Within PBE0, scheelite-type NaNdW2O8 in #82 (remark: 4f levels left out) is found to have a band gap by PBE0 of 6.34 eV. FeGa2Se4 in P-42m was studied in DFT-HSE06, where its computed band gap equals 2.09 eV. CaWN3 in C2/m was studied in r²SCAN, averaged at 300 K, over all directions, where its mean hole mass equals 1.15 mₑ. stannite Cu2MgSnSe4 was studied in DFT-r2SCAN, where its volume equals 24.0 Å³/atom. Within DFT-HSE06, MgBeGe2P4 in #82 is found to have a computed least direct gap of 2.00 eV, a density of 3.19 g/cm³ and an energy above competing phases of 50 meV/atom. Within DFT-r2SCAN, CaGeTe2 in #6 is found to have a computed band gap of 1.12 eV. LiSc3Ru2 in #164 was studied in DFT-r2SCAN, where its bulk modulus equals 105 GPa. Pb2HfZrO6 in #8 was studied in DFT-r2SCAN, where its energy of formation equals -2.74 eV/atom. SiTe in #36 was studied in r²SCAN+rVV10, where its largest coupling of a longitudinal thickness vibration equals 1.2 %, its largest longitudinal piezoelectric strain coefficient equals 8.4 pC/N, its largest longitudinal piezoelectric stress coefficient equals 0.40 C/m², its largest transverse coefficient e31,f of a clamped film equals 0.29 C/m², its largest longitudinal piezoelectric voltage coefficient equals 63.1 mV m/N and its largest harvesting figure e31,f²/ε equals 0.9 GPa. Within r²SCAN+rVV10, Sr3(SH)4S in #164 is found to have an energy of formation of -1.28 eV/atom. Within the Boltzmann equation for a metal (on r²SCAN's electron-phonon coupling, with PBEsol's spin-orbit correction), Sc4BiS2 in #63 is found to have a mean free path of electrons at 300 K in r2SCAN, with any correction for spin-orbit coupling of 4.9 nm, a phonon-limited resistivity at 300 K of 77.89 μΩ cm, a resistivity at 300 K of a square wire 8 nm wide in r2SCAN, with any correction for spin-orbit coupling of 77.5 μΩ cm, a Drude lifetime of the electrons at 300 K in r2SCAN, with any correction for spin-orbit coupling of 14.7 fs, a ratio of the highest to the lowest resistivity by direction in r2SCAN, with any correction for spin-orbit coupling of 1.86 and a phonon-limited resistivity at 300 K along the best direction in r2SCAN, with any correction for spin-orbit coupling of 58.97 μΩ cm. Experiment gives Ca2SnO4 (Pbam) a band gap of 5.05 eV. Within DFT-HSE06, Ca2SnO4 in #55 is found to have a computed least direct gap of 4.56 eV and a computed band gap with spin-orbit coupling of 4.49 eV. Zr3NbC4 in #166 was studied in isotropic Eliashberg theory in PBEsol, where its superconducting temperature by isotropic Eliashberg theory equals 2.6 K. In experiments on K3LaTe2O9 (P63/mmc), the volume is 15.92 Å³/atom (153 K, diffraction). K3LaTe2O9 in #194 was studied in DFT-r2SCAN, where its volume equals 16.1 Å³/atom. FeTiSbO6 in #102 was studied in PBEsol+DMFT at 600 K with no U on the anions, where its photon energy at which an insulator's absorption reaches 5 per μm by DMFT equals 1.9 eV, its absorption coefficient at 633 nm by DMFT equals 5.6 per μm, its reflectance at 633 nm by DMFT equals 20 %, its gap of the paramagnet in DMFT's optics equals 1.2 eV and its solar absorptance of an insulator's 200 nm film by DMFT equals 43 %. Within r²SCAN+U, NaMgVO4 in #63 is found to have a net moment of 0.00 μB/atom. wurtzite-derived Mg2PN3 was studied in AMSET without the carriers' screening of phonons (r²SCAN's bands fitted to HSE06's, with spin-orbit coupling), where its mobility of electrons at 600 K by AMSET equals 30 cm²/(V s), its peak power factor with electrons at 600 K by AMSET equals 8.2 μW/(cm K²), its Seebeck coefficient with 10¹⁹ electrons per cm³ at 600 K by AMSET equals -266 μV/K, its peak figure of merit with electrons at 600 K for an assumed lattice equals 0.27, its mobility of electrons at 600 K by AMSET along the second-best axis equals 29 cm²/(V s) and its rate at which polar phonons scatter electrons in the pure crystal at 600 K equals 108.0 per ps. Within Boltzmann equation in the hybrid HSE06, MgHgZn2S4 in #121 is found to have a share of the lattice thermal conductivity that is tunnelling between modes at 300 K by the Boltzmann equation in HSE06 of 2.00 %, a ratio of the best direction's lattice thermal conductivity to the worst's at 300 K by the Boltzmann equation in HSE06 of 1.17, a lattice thermal conductivity in HSE06 at 300 K in the worst direction of 4.40 W/(m K), a mean width of the phonons, as a share of their frequency, at 300 K by the Boltzmann equation in HSE06 of 1.70 % and a mean lattice thermal conductivity at 300 K by the Boltzmann equation in HSE06 of 4.88 W/(m K). Within r²SCAN+rVV10, SrLa2Se4(100) surface in #122 is found to have a surface energy of 0.79 J/m2. Co7Ga3 in #12 was studied in DFT-r2SCAN, where its energy of formation equals -0.11 eV/atom. Na4Cu3FeO8 in #166 was studied in r²SCAN+U, where its energy of formation equals -1.27 eV/atom. Mg4CdSe5(132) surface in #82 was studied in r²SCAN+rVV10, where its surface energy equals 0.61 J/m2. LuNi5 in #191 was studied in DFT-r2SCAN, where its computed band gap equals 0.00 eV. Within DFT-r2SCAN, Sc5AsS5 in #12 is found to have a density of 3.52 g/cm³, an energy above competing phases of 10 meV/atom, a cohesive energy of 5.51 eV/atom and a states at Fermi level of 0.31 per eV per atom. Within r²SCAN, from the Fermi surface, Y2MgCu2 in #127 is found to have a mean plasma frequency of 4.02 eV. Within DFT-HSE06, In2Ti2O7 in #12 is found to have a computed least direct gap of 4.88 eV, a computed band gap with spin-orbit coupling of 4.88 eV, a density of 4.84 g/cm³ and an energy above competing phases of 16 meV/atom. Within TASK, alpha-Na2PtO3 is found to have a computed excess of the least direct gap over the band gap in TASK of 0.11 eV. Within DFT-r2SCAN, TlV3O9(100) surface in #15 is found to have a surface energy of 0.59 J/m2. In experiments on TaS2 (β, hexagonal), the density is 7.05 g/cm³. Within r²SCAN+rVV10, 3R-TaS2 in R3m is found to have a density of 6.90 g/cm³, an energy above competing phases of -11 meV/atom and a states at Fermi level of 0.59 per eV per atom. Within AMSET without the carriers' screening of phonons (r²SCAN's bands fitted to HSE06's, with spin-orbit coupling), GeSiS4 in #82 is found to have a mobility of electrons at 600 K by AMSET of 7 cm²/(V s), a peak power factor with electrons at 600 K by AMSET of 3.4 μW/(cm K²), a Seebeck coefficient with 10¹⁹ electrons per cm³ at 600 K by AMSET of -388 μV/K, a peak figure of merit with electrons at 600 K for an assumed lattice of 0.18, a mobility of electrons at 600 K by AMSET along the second-best axis of 5 cm²/(V s) and a rate at which polar phonons scatter electrons in the pure crystal at 600 K of 206.1 per ps. Within DFT-r2SCAN, LiNbO3-type ZnSnO3(01-15) surface in #161 (remark: may be polar) is found to have a surface energy of 1.65 J/m2. Within DFT-r2SCAN, Ti2C in #227 is found to have a product of λ and the phonons' mean square energy in r2SCAN, with any correction for spin-orbit coupling of 312 meV² and a logarithmic mean energy of the phonons that couple of 32.2 meV.